Simulation summary

Q: What does hybrid DFT (HSE06) give for C4H2B3N3 (space group R3m, no. 160)?
A: The calculated smallest valence-to-conduction band separation at the same k-point is 4.43 eV.

Experiment gives GaAs (zincblende, F-43m) a band gap of 1.42 eV (300 K, spectroscopic ellipsometry).
Task: estimate the hybrid DFT (HSE06) result for 4H-GaAs.
Answer: calculated smallest valence-to-conduction band separation at the same k-point 1.45 eV

Task: estimate the r²SCAN+U result for Mg2NiO4 (space group Cmmm, no. 65).
Answer: calculated smallest valence-to-conduction band separation at the same k-point 1.94 eV

As measured, GeS2 (Fdd2) has a density of 2.94 g/cm³ (orthorhombic, single crystal). As measured, GeS2 (phase not stated) has a band gap of 3.4 eV.
Q: What does hybrid DFT (HSE06) give for GeS2 (space group Fdd2)?
A: The calculated smallest valence-to-conduction band separation at the same k-point is 3.60 eV, the calculated E_gap with SO coupling is 3.54 eV, the crystal density is 2.62 g/cm³ and the formation energy ΔEcp relative to the most competing phases is 5 meV/atom.

Q: What does DFT (r2SCAN) give for CaAg3Ti4O12 (space group Im-3)?
A: The calculated smallest valence-to-conduction band separation at the same k-point is 0.49 eV.

Q: What does hybrid DFT (HSE06) give for NaPaO3 (space group Pnma)?
A: The calculated smallest valence-to-conduction band separation at the same k-point is 5.08 eV.

Task: estimate the DFT (r2SCAN) result for Mg2SbN3 (space group C2/c).
Answer: calculated smallest valence-to-conduction band separation at the same k-point 2.00 eV

Task: estimate the hybrid DFT (HSE06) result for CaLu2HfSe6 (space group C2).
Answer: calculated smallest valence-to-conduction band separation at the same k-point 2.27 eV and calculated E_gap with SO coupling 1.70 eV

Q: What does r²SCAN+rVV10 give for Cu2MgSiTe4 (space group Pmn2_1, no. 31)?
A: The calculated smallest valence-to-conduction band separation at the same k-point is 1.19 eV.

Task: estimate the hybrid DFT (HSE06) result for TiW2O6 (space group Pbcn, no. 60).
Answer: calculated smallest valence-to-conduction band separation at the same k-point 0.24 eV and calculated E_gap with SO coupling 0.18 eV

Q: What does hybrid DFT (HSE06) give for Fr2O (space group R-3m, no. 166)?
A: The calculated smallest valence-to-conduction band separation at the same k-point is 2.30 eV and the calculated E_gap with SO coupling is 1.59 eV.

Q: What does hybrid DFT (HSE06) give for tialite (Al2TiO5)?
A: The calculated smallest valence-to-conduction band separation at the same k-point is 5.01 eV.

Task: estimate the hybrid DFT (HSE06) result for MnSn2O5 (space group Cc, no. 9).
Answer: calculated smallest valence-to-conduction band separation at the same k-point 1.86 eV, crystal density 6.31 g/cm³ and formation energy ΔEcp relative to the most competing phases 38 meV/atom

Task: estimate the hybrid DFT (HSE06) result for CaHg3Cd3O6(OH)Cl (space group C2/m, no. 12).
Answer: calculated smallest valence-to-conduction band separation at the same k-point 1.99 eV

Task: estimate the hybrid DFT (HSE06) result for Ce2ZrO6 (space group Ccce, no. 68).
Answer: calculated smallest valence-to-conduction band separation at the same k-point 3.69 eV

Task: estimate the hybrid DFT (HSE06) result for LiGdCd10O8S4 (space group P1).
Answer: calculated smallest valence-to-conduction band separation at the same k-point 1.56 eV

Q: What does r²SCAN+rVV10 give for BiSbO3(SeO4) (space group R-3, no. 148)?
A: The calculated smallest valence-to-conduction band separation at the same k-point is 3.23 eV.

Q: What does hybrid DFT (HSE06) give for CsAgI2 (space group Pcca, no. 54)?
A: The calculated smallest valence-to-conduction band separation at the same k-point is 3.06 eV and the calculated E_gap with SO coupling is 3.02 eV.

Task: estimate the hybrid DFT (HSE06) result for Ba4PdSe3 (space group P-6m2).
Answer: calculated smallest valence-to-conduction band separation at the same k-point 1.05 eV and calculated E_gap with SO coupling 1.00 eV

Experimentally, CaO2 (I4/mmm) has a density of 3.23 g/cm³.
Task: estimate the hybrid DFT (HSE06) result for CaO2 (space group C2/c, no. 15).
Answer: calculated smallest valence-to-conduction band separation at the same k-point 5.90 eV, crystal density 3.13 g/cm³ and formation energy ΔEcp relative to the most competing phases 15 meV/atom

Q: What does hybrid DFT (HSE06) give for ScSnS2Br (space group Pnma, no. 62)?
A: The calculated smallest valence-to-conduction band separation at the same k-point is 2.41 eV and the calculated E_gap with SO coupling is 2.38 eV.

Task: estimate the hybrid DFT (HSE06) result for PbHg10RuSe4S8 (space group P1, no. 1).
Answer: calculated smallest valence-to-conduction band separation at the same k-point 1.23 eV

Task: estimate the hybrid DFT (HSE06) result for BiSbS3 (space group Pnma, no. 62).
Answer: calculated smallest valence-to-conduction band separation at the same k-point 1.78 eV and calculated E_gap with SO coupling 1.37 eV

Q: What does hybrid DFT (HSE06) give for Mo3As5Te2 (space group I4/mmm)?
A: The calculated smallest valence-to-conduction band separation at the same k-point is 1.38 eV and the calculated E_gap with SO coupling is 1.15 eV.

Task: estimate the HSE06+D3 result for AgCuI2 (space group I-42d, no. 122).
Answer: calculated smallest valence-to-conduction band separation at the same k-point 2.46 eV, calculated E_gap with SO coupling 2.22 eV, crystal density 5.91 g/cm³ and formation energy ΔEcp relative to the most competing phases 11 meV/atom

Q: What does r²SCAN+U give for Ba2CaCrO6 (space group Fm-3m, no. 225)?
A: The calculated smallest valence-to-conduction band separation at the same k-point is 0.78 eV.

Q: What does hybrid DFT (HSE06) give for Cu8SnS6 (space group Pmn2_1, no. 31)?
A: The calculated smallest valence-to-conduction band separation at the same k-point is 1.23 eV.

Q: What does hybrid DFT (HSE06) give for La2UO6 (space group Immm, no. 71)?
A: The calculated smallest valence-to-conduction band separation at the same k-point is 3.36 eV.

Task: estimate the hybrid DFT (HSE06) result for LiCuCdGeS4 (space group Pna2_1, no. 33).
Answer: calculated smallest valence-to-conduction band separation at the same k-point 2.13 eV and calculated E_gap with SO coupling 2.13 eV

Q: What does hybrid DFT (HSE06) give for YI3 (space group R-3, no. 148)?
A: The calculated smallest valence-to-conduction band separation at the same k-point is 3.92 eV and the calculated E_gap with SO coupling is 3.32 eV.

Task: estimate the hybrid DFT (HSE06) result for CsAg2VO4 (space group I-42m, no. 121).
Answer: calculated smallest valence-to-conduction band separation at the same k-point 3.05 eV

Task: estimate the PBE0 result for RbNa5Ba3O6 (space group P2_1/m, no. 11).
Answer: calculated smallest valence-to-conduction band separation at the same k-point 2.98 eV, crystal density 4.07 g/cm³ and formation energy ΔEcp relative to the most competing phases 21 meV/atom